Simulation summary

Formula, Space group, Case, Method, Remark, Volume per atom [Å³/atom], measured
GaB3N2As2, P3m1, -, LDA, -, 12, -
tetragonal BaTiO3, "P4mm, no. 99", -, PBEsol, -, 13, volume = 12.85 Å³/atom (diffraction)
ordered Hg0.5Zn0.5S, "P6_3mc, no. 186", -, r2SCAN, -, 23, -
ordered ZnS0.25Se0.25Te0.5, "P3m1, no. 156", -, PBEsol, -, 24, -
CdBe3S4, P3m1, -, WC, -, 17, -
ZrGeO4, R-3m, -, r2SCAN, -, 26, ZrGeO4 (I41/a): volume = 10.41 Å³/atom (diffraction)
W2CoPt, Pmm2, at 8 GPa, optB86b-vdW, -, 14, -
IrTe2, "P-3m1, no. 164", -, WC, -, 24, "IrTe2 (C2): volume = 23.77 Å³/atom (100 K, diffraction)"
Fe3CoNi8, "P2/m, no. 10", uniaxial strain ε = +2.25% along [001], MACE-MPA-0 (machine-learned potential), -, 11, -
ZrTa2MoSi8, "C222, no. 21", -, PBE, -, 15, -
Fe3GaBi, R-3m, +1.6% biaxial strain in the (0001) plane, PBE, -, 16, -
ordered Sc0.5In0.5N, "P4/mmm, no. 123", -, SevenNet-0 (machine-learned potential), -, 12, -
ZrN, "P6_3/mmc, no. 194", uniaxial strain ε = +1% along [0001], PBEsol, -, 12, unstrained ZrN (Fm-3m): volume = 11.99 Å³/atom (diffraction)
CdZn2Se3, "P3m1, no. 156", -, PBEsol, -, 24, -
ordered CuAl0.5Ga0.5O2, "P-3m1, no. 164", -, LDA, -, 10, -
NbZrGe2Si8, "Amm2, no. 38", -, PBEsol, -, 17, -
FeNiB2, "Pmn2_1, no. 31", -, PET-OMat-S (machine-learned potential), doubtful: it relaxed to a cell whose proportions differ from the given one's by over 8%, 8, -
ordered Mg0.5Zn0.5O, "P3m1, no. 156", biaxially strained by -2% in the (0001) plane, PET-OMat-S (machine-learned potential), -, 12, -
WO3, "P-42_1m, no. 113", -, PET-OMat-S (machine-learned potential), -, 14, WO3 (P21/c): volume = 13.24 Å³/atom (diffraction)
KLaZrNbO6, "F-43m, no. 216", P = 5 GPa, vdW-DF-C09, -, 13, -
Lu3Sc5Se, "P-62m, no. 189", -, r2SCAN, -, 25, -
CaHfNi2C2, "P-4m2, no. 115", biaxially strained by -1% in the (001) plane, LDA, -, 13, -
CdCrTe2, "Cm, no. 8", -, PBEsol, not the ground state, 31, -
SnSiO3, R32, -, PBEsol, -, 11, -
LiBaGaF6, "P-31c, no. 163", -, SevenNet-0+D3(BJ) (machine-learned potential), -, 15, -
Sr2GeCrO6, "P-3m1, no. 164", -, PBEsol, -, 12, -
GeZn2O3, "P6_3mc, no. 186", -, MACE-MPA-0 (machine-learned potential), -, 14, -
InAlS3, "Cm, no. 8", uniaxial strain ε = -1% along [010], PBE+D3(BJ), -, 21, -
CuAl3, "Pm-3m, no. 221", -, r2SCAN+D4, -, 14, -
CuInW2O8, "C2/c, no. 15", biaxially strained by +2.4% in the (100) plane, PBEsol, -, 12, unstrained CuInW2O8 (C2/c): volume = 11.68 Å³/atom (diffraction)
CaNiCl5, C2/c, -, PET-OMat-S (machine-learned potential), -, 24, -
HfCl4, "P2/c, no. 13", -, LDA, -, 25, volume = 27.35 Å³/atom (diffraction)